DFT results

| crystal | space group | case | theory | remark | result | experiment |
|---|---|---|---|---|---|---|
| W₄S₅Te₃ | No. 6 | - | PBE+D3(BJ) | doubtful: the gap is so narrow that the bands may be inverted | hole mass (harmonic mean over directions) 1.298 m_e | - |
| Ga2CS | P3m1 | - | DFT-LDA | - | elastic Debye temperature 466.1 K | - |
| Nb2AsP | Imm2 | -1% biaxial strain in the (100) plane | DFT (PBEsol) | doubtful: the k-mesh, or the interpolation on it, may be too coarse | mean Fermi velocity 3.122 10⁵ m/s | - |
| Se | Pm-3m | +3.6% biaxial strain in the (001) plane | DFT-LDA | doubtful | mean Fermi velocity 14.64 10⁵ m/s | - |
| EuPd₂PAs | No. 99 | - | SevenNet-l3i5 (machine-learned potential) | - | shear modulus (Hill average) 32.03 GPa; Young's modulus (Hill average) 87.19 GPa; elastic constant C11 159.4 GPa; elastic constant C12 74.98 GPa; elastic constant C13 81.57 GPa; elastic constant C33 147.1 GPa | - |
| orthorhombic tridymite (SiO₂) | No. 20 | uniaxial strain ε = -0.5% along [100] | non-SCC DFTB (tight binding) | - | energy relative to the unstrained cell 0.049 meV/atom; uniaxial stress, positive in tension -0.215 GPa | - |
| Si₂GeSn | No. 156 | uniaxial strain ε = -0.75% along [11̄00] | PET-OMAD-S (machine-learned potential) | - | lowest optical phonon at the zone centre (negative if imaginary) 44.86 cm⁻¹ | - |
| ilmenite-type MgSiO₃ | - | - | SevenNet-0 (machine-learned potential) | - | volume 9.1 Å³ per atom | volume 8.75 Å³/atom (diffraction) |
| VFeC | No. 156 | uniaxial strain ε = -0.8% along [0001] | DFT (PBEsol) | doubtful | density of states within about 0.2 eV of the Fermi level 0.975 states/eV per atom; spin polarisation near the Fermi level 11.70 % | - |
| Sn5GeSi4 | R3m | +2% biaxial strain in the (11-20) plane | DFT (PBE) | - | density of states within about 0.2 eV of the Fermi level 0.192 states/eV per atom | - |
| TaVO5 | Cmcm | - | GLLB-SC | - | calculated band gap 2.38 eV | - |
| Ge₂NCl | - | 2D sheet | DFT (PBE) | - | lowest optical phonon at the zone centre (negative if imaginary) 49.87 cm⁻¹ | - |
| Ta₃Nb₂C₅ | No. 12 | (001) biaxial strain, ε = -1% | DFT (PBEsol) | - | longest distance from Ta to its first shell of neighbours 2.228 Å; strain normal to the (001) plane 0.568 % | - |
| ZnMnSSe | No. 160 | - | DFT (PBEsol) | - | volume 17.2 Å³ per atom | - |
| Ba₂MnHgS₄ | No. 123 | ferromagnetic (100) sheets with alternating magnetization | DFT (PBE) | - | magnetic moment 0.00 μB per atom | - |
| In₂Te₃ | No. 12 | - | r²SCAN+D3(BJ)-ATM | doubtful: it includes the strain energy of another functional's geometry | energy relative to the R-3m structure 59.58 meV/atom | - |
| K2CuCl4 | P4/mmm | - | optB88-vdW | not the ground state | magnetic moment 0.14 μB per atom | - |
| In3GaS4 | I-42m | - | DFT (PBEsol) | without LO-TO splitting | highest zone-center phonon 351 cm⁻¹ | - |
| NaLiY2Te4 | Cm | - | SevenNet-l3i5 (machine-learned potential) | without LO-TO splitting | highest zone-center phonon 229 cm⁻¹ | - |
| Hf₃TiN₄ | No. 221 | at the lattice parameters of Hf₃ZrN₄ | DFT (PBEsol) | - | density of states within about 0.2 eV of the Fermi level 0.385 states/eV per atom | - |
| 2H-GaSb | - | - | WC | - | volume 29.0 Å³ per atom | - |
| In₂Co₃Ni₃C₂ | No. 115 | - | DFT (r2SCAN) | - | density of states within about 0.2 eV of the Fermi level 0.650 states/eV per atom; spin polarisation near the Fermi level -41.53 %; largest spin moment on one atom 1.169 μB | - |
| β-LiAg | No. 221 | - | DFT (r2SCAN) | - | elastic constant C44 32.33 GPa; Poisson's ratio (Hill average) 0.376 | - |
| Al2PAs | R3m | - | DFT (PBE) | - | electron effective mass 0.33 electron masses | - |
| HfO₂ | No. 137 | - | DFT (PBE) | - | mean electronic relative permittivity 4.982; long-wavelength refractive index (mean over directions) 2.232; birefringence (extraordinary less ordinary index) -0.088 | HfO2 (phase not stated): electronic permittivity 4 (from refractive index squared), refractive index 1.95 (infrared) |
| Cu3Au-type Pt₃Mn | - | ferromagnetic (001) sheets with alternating magnetization | DFT (PBE) | - | volume 15.1 Å³ per atom | Pt3Mn (Pm-3m): volume 14.80 Å³/atom (diffraction) |
| KNaTiO3 | C2/c | -1.5% uniaxial strain along [010] | DFT (PBE) | - | electron effective mass 3.38 electron masses | - |
| zinc-blende GaN | - | - | revPBE | - | volume 12.3 Å³ per atom | GaN (P63mc): volume 11.52 Å³/atom (diffraction) |
| TaPtAs₂Br₂ | No. 6 | uniaxial strain ε = +1% along [010] | PBE+D3(BJ) | - | lattice constant a 5.892 Å; lattice constant b 3.293 Å; lattice constant c 7.463 Å; density 8.467 g/cm³; mean distance to the nearest neighbour 2.581 Å; shortest distance from Ta to its first shell of neighbours 2.612 Å | - |
| Li₄PH | No. 88 | - | DFT (PBE) | - | hole mass (harmonic mean over directions) 1.316 m_e | - |
| Ga₂AlP₃ | No. 156 | - | PET-OMAD-S (machine-learned potential) | - | formation energy -0.46 eV per atom | - |
| LiAsF₆ | No. 148 | uniaxial strain ε = -1% along [112̄0] | PBE0@PBE | - | calculated band gap 8.38 eV | - |